Q: What does r²SCAN+SOC give for Cu2ZnGaTe4 (I-4) (remark: doubtful: it includes the strain energy of another functional's geometry)?
A: The energy of formation is -0.3 eV/atom.

Q: What does WC give for hexagonal Zr6RuGa2 (No. 189) (remark: doubtful: it includes the strain energy of another functional's geometry)?
A: The energy of formation is -0.5 eV/atom.

Q: What does HSE06 hybrid DFT give for orthorhombic Ba2SrCdTe4 (No. 65)?
A: The density is 5.216 g/cm³ and the mean distance to the nearest neighbour is 3.242 Å.

Q: What does r²SCAN+D3(BJ) give for orthorhombic C7BrF4N (No. 33) (at 3 GPa)?
A: The volume is 12 Å³/atom.
Experimentally, C7BrF4N (Pna21) at ambient pressure has a volume of 14.34 Å³/atom (180 K, diffraction).

Q: What does MACE-MPA-0 (machine-learned potential) give for orthorhombic Al5Zn (No. 51)?
A: The shear modulus (Hill average) is 11.83 GPa, the Young's modulus (Hill average) is 33.70 GPa, the Poisson's ratio (Hill average) is 0.424, the longitudinal speed of sound in a polycrystal is 5.135 km/s, the transverse speed of sound in a polycrystal is 1.867 km/s and the elastic Debye temperature is 248.9 K.

Task: estimate the vdW-DF-cx result for rhombohedral COTe (No. 160).
Answer: hole mass (harmonic mean over directions) 1.549 m_e

Task: estimate the PBEsol+DMFT result for Ni6Ga2Al (C2/m).
Answer: largest lasting moment of a d shell in the paramagnet 0.107 μB, largest instantaneous moment of a d shell 0.985 μB and mass enhancement of the quasiparticles 1.460

Q: What does MGGAC give for monoclinic Se3Te2 (No. 9) (+3.6% biaxial strain in (001), no Poisson relaxation) (remark: doubtful)?
A: The hole mass (harmonic mean over directions) is 0.940 m_e.

Q: What does PET-OMat-S (machine-learned potential) give for orthorhombic Y2NiPdGa (No. 44) (remark: without LO-TO splitting)?
A: The top optical phonon is 206 cm-1.

Task: estimate the r2SCAN meta-GGA result for orthorhombic MnRhGa (No. 62) (remark: not the ground state).
Answer: net moment 1.3 μB/atom

Q: What does PBEsol+DMFT give for TiW2AlC2 (P63/mmc)?
A: The largest lasting moment of a d shell in the paramagnet is 0.067 μB, the largest instantaneous moment of a d shell is 1.514 μB and the mass enhancement of the quasiparticles is 1.010.

Task: estimate the rVV10 result for MoTaS2Se2 (P-6m2) (+1.6% biaxial strain in the (0001) plane, other dimensions held).
Answer: calculated band gap 0.0 eV